Computed values

- Ag (metallic silver): r2SCAN meta-GGA cell length a 4.105 Å, density ρ 10.36 g/cc, mean distance to the closest neighbouring atom 2.902 Å, shortest bond length from Ag to its first coordination sphere 2.902 Å, maximum first-shell Ag–neighbour separation r_max 2.902 Å; vs observed: a = 4.086 Å (fcc), density 10.5 g/cm³ (pure)
- tetragonal AgAcOSe in P4/nmm, tetragonal, +0.5% biaxial strain in the (110) plane: r2SCAN meta-GGA cell length a 4.245 Å, unit-cell parameter c 9.555 Å, density ρ 8.291 g/cc, mean distance to the closest neighbouring atom 2.628 Å, shortest bond length from Ag to its first coordination sphere 2.778 Å, maximum first-shell Ag–neighbour separation r_max 3.015 Å